Computed values

O8Si3Ti [C2, #5], at 9 GPa by SevenNet-l3i5 (machine-learned potential) → volume per atom 11.7 A^3/atom
CrN2Na [I-42d, #122], -1.6% biaxial strain in the (001) plane by GGA-PBE → volume per atom 13.3 A^3/atom
B2 RuZr [Pm-3m, #221], at 2 GPa by GGA-PBEsol → volume per atom 16.7 A^3/atom; vs observed: RuZr (Pm-3m) at ambient pressure: volume 17.16 Å³/atom (diffraction)
GeSb2SeTe3 [Imm2, #44] by GGA-PBE → volume per atom 32.6 A^3/atom
Td-WSe2 [Pmn21] by PBE+D3(BJ) → volume per atom 20.4 A^3/atom; vs observed: WSe2 (P63/mmc): volume 20.26 Å³/atom (diffraction)
NbO5Ta [I4mm, #107] by GGA-PBE → volume per atom 19.2 A^3/atom
Al2Ta [Fm-3m, #225] by r²SCAN → volume per atom 20.2 A^3/atom
In6Se7 [P21/m, #11], at 2 GPa by PET-MAD-S 1.6 (machine-learned potential) → volume per atom 25.1 A^3/atom; vs observed: In6Se7 (P21) at ambient pressure: volume 25.55 Å³/atom (diffraction)